Calculated properties

Calculations on SnSi2O6 (space group C2) (-2.4% biaxial strain in the (001) plane) with vdW-DF-cx yield a m_h* (harmonic average over directions) of 3.106 m₀, a strain energy of 3.776 meV/atom and a mean biaxial stress (tension positive) of -1.870 GPa.
With PBE, we obtain for Cu2InGaS4 (space group I-4, No. 82) (biaxially strained by -1.5% in the (001) plane) an a-axis lattice constant of 5.389 angstrom, a cell length c of 11.15 angstrom, a crystallographic density D_x of 4.510 g/cm^3, a ⟨d_NN⟩ of 2.337 angstrom, a shortest Cu–neighbor distance in the first coordination shell of 2.311 angstrom and a longest Cu–neighbour distance in the first coordination sphere of 2.320 angstrom.
Calculations on Ti3Bi (space group P63/mmc) (-2% biaxial strain in the (0001) plane) with AM05 yield an electronic density of states near the Fermi level (within about 0.2 eV) of 1.571 states/eV per atom.
Calculations on Fe2GaAs (space group P2_1, No. 4) (biaxially strained by +1% in the (001) plane) with LDA yield an a-axis lattice constant of 4.587 angstrom, a length of lattice vector b of 4.585 angstrom, a cell length c of 4.543 angstrom, a crystallographic density D_x of 8.917 g/cm^3, a ⟨d_NN⟩ of 2.311 angstrom and a shortest Ga–neighbor distance in the first coordination shell of 2.377 angstrom.
With PET-OMat-S (machine-learned potential), we obtain for MgGeN2 (space group P-6m2, No. 187) a minimum optical phonon frequency ω_min at the Γ point (imaginary modes negative) of -81.58 cm-1.
With PBEsol, we obtain for Ni2SeTe (space group P-4m2, No. 115) an enthalpy of formation of -0.13 eV per atom.
Calculations on cubic SrTiO3 (space group Pm-3m) (started as Pm-3m) with rigid-ion Morse (force field) yield a volume of 12.1 A^3/atom. In the lab, it shows a volume of 11.91 Å³/atom (diffraction).
Calculations on TiTaNb2N4 (space group P3m1, No. 156) with PBEsol yield a volume of 10.2 A^3/atom.